{"compound": "ordered In0.2Ga0.6Al0.2As", "space_group": "R3m", "method": "HISS+SOC", "calculated electronic band gap [eV]": 1.10}
{"compound": "BaAg2P2", "space_group": "I4/mmm", "system": "same cell size and shape as BaCu2P2", "method": "hybrid DFT (HSE06)", "calculated electronic band gap [eV]": 0.00}
{"compound": "Be2Zn3S4Se", "space_group": "I-4m2", "system": "shear strain of +2.4% between the [100] and [001] directions", "method": "r²SCAN0", "calculated electronic band gap [eV]": 4.81}
{"compound": "ordered AgGaSe1.5Te0.5", "space_group": "C2", "method": "SCAN0", "calculated electronic band gap [eV]": 2.10}
{"compound": "Al2S3", "space_group": "C2/m", "system": "biaxially strained by -1% in the (001) plane", "method": "DD-RSH-CAM", "calculated electronic band gap [eV]": 4.11, "measured": "unstrained Al2S3 (wurtzite): band gap 4.1 eV (298 K)"}
{"compound": "In3BP3As", "space_group": "R3m", "method": "DFT (r2SCAN)", "calculated electronic band gap [eV]": 0.00}
{"compound": "YLa", "space_group": "P-3m1", "method": "r²SCAN+SOC", "calculated electronic band gap [eV]": 0.00, "measured": "YLa (phase not stated): band gap 0 eV (a metal, no gap)"}
{"compound": "Ga2AlNSb2", "space_group": "I-4m2", "method": "DFT (r2SCAN)", "calculated electronic band gap [eV]": 0.00}
{"compound": "Ag2Na3H5", "space_group": "C2/m", "system": "same cell size and shape as K2Na3H5", "method": "DFT (r2SCAN)", "calculated electronic band gap [eV]": 1.71}
{"compound": "BaSrGa", "space_group": "F-43m", "method": "AM05", "calculated electronic band gap [eV]": 0.00}
{"compound": "LaPdAuZn", "space_group": "R3m", "method": "hybrid DFT (HSE06)", "calculated electronic band gap [eV]": 0.00}
{"compound": "Sc3Y2N5", "space_group": "Immm", "method": "DFT (r2SCAN)", "calculated electronic band gap [eV]": 0.44}
{"compound": "SnPbHgO2Cl2", "space_group": "Cm", "method": "DD-r²SCANH", "calculated electronic band gap [eV]": 3.48}
{"compound": "Sr4GeTe5", "space_group": "I4/mmm", "method": "hybrid DFT (HSE06)", "calculated electronic band gap [eV]": 1.63}
{"compound": "α-cristobalite SiO2", "space_group": "P41212", "system": "biaxially strained by +0.5% in the (001) plane", "method": "hybrid DFT (HSE06)", "calculated electronic band gap [eV]": 7.38, "measured": "unstrained SiO2 (amorphous, fused silica): band gap 9.0 eV (298 K)"}
{"compound": "KVOBr3Cl", "space_group": "P1", "system": "biaxially strained by -0.75% in the (001) plane", "method": "GLLB-SC", "calculated electronic band gap [eV]": 1.67}
{"compound": "Hf2Zr2C", "space_group": "P4/mmm", "method": "HISS", "calculated electronic band gap [eV]": 0.00}
{"compound": "Ga3AlAsN3", "space_group": "Pm", "method": "hybrid DFT (HSE06)", "calculated electronic band gap [eV]": 0.00}
{"compound": "In7N2P4As", "space_group": "R3m", "system": "-0.75% uniaxial strain along [11-20]", "method": "DFT (PBEsol)", "calculated electronic band gap [eV]": 0.00}
{"compound": "Cu2ZnSiS2Se2", "space_group": "Fmm2", "system": "biaxially strained by -3% in the (001) plane, cell otherwise fixed", "method": "r²SCAN+D4", "calculated electronic band gap [eV]": 1.51}
{"compound": "Sr2ScSbO6", "space_group": "I4/m", "method": "HISS+SOC", "calculated electronic band gap [eV]": 6.66}
{"compound": "ordered In0.5Al0.5P0.75Sb0.25", "space_group": "Cm", "system": "same cell size and shape as In2Al2As3Sb", "method": "hybrid DFT (HSE06)", "calculated electronic band gap [eV]": 1.11}
{"compound": "ordered GaSe0.5S0.5", "space_group": "P3m1", "system": "ε_[1-100] = +1.5%, uniaxial", "method": "HSE06+D3(BJ)", "calculated electronic band gap [eV]": 1.88}
{"compound": "BeCN2", "space_group": "I-4m2", "system": "+3% biaxial strain in the (001) plane", "method": "DFT (PBEsol)", "calculated electronic band gap [eV]": 3.70}
{"compound": "CuScSi2O6", "space_group": "R32", "method": "OFR2", "calculated electronic band gap [eV]": 0.99}
{"compound": "Au3Zn", "space_group": "Cmmm", "system": "on the lattice of Au3Ag", "method": "DFT (LDA)", "calculated electronic band gap [eV]": 0.00}
{"compound": "HfMoS3Te", "space_group": "P3m1", "system": "biaxially strained by -0.8% in the (0001) plane", "method": "optPBE-vdW", "calculated electronic band gap [eV]": 0.00}
{"compound": "Ir2B3", "space_group": "P63/mmc", "method": "LDA (VWN)", "calculated electronic band gap [eV]": 0.00}
{"compound": "ordered Al1.5Ga0.5O3", "space_group": "Cm", "method": "DD-r²SCANH", "calculated electronic band gap [eV]": 7.50, "measured": "Al1.5Ga0.5O3 (alloy, R-3c): band gap 7.88 eV (film, XPS energy-loss onset)"}
{"compound": "BaY", "space_group": "P-3m1", "method": "hybrid DFT (HSE06)", "calculated electronic band gap [eV]": 0.00}
{"compound": "ordered Mg0.375Cd0.125Zn0.5S", "space_group": "P3m1", "method": "DFT (PBEsol)", "calculated electronic band gap [eV]": 1.71}
{"compound": "TiAgIn", "space_group": "P63/mmc", "method": "DFT (LDA)", "calculated electronic band gap [eV]": 0.00}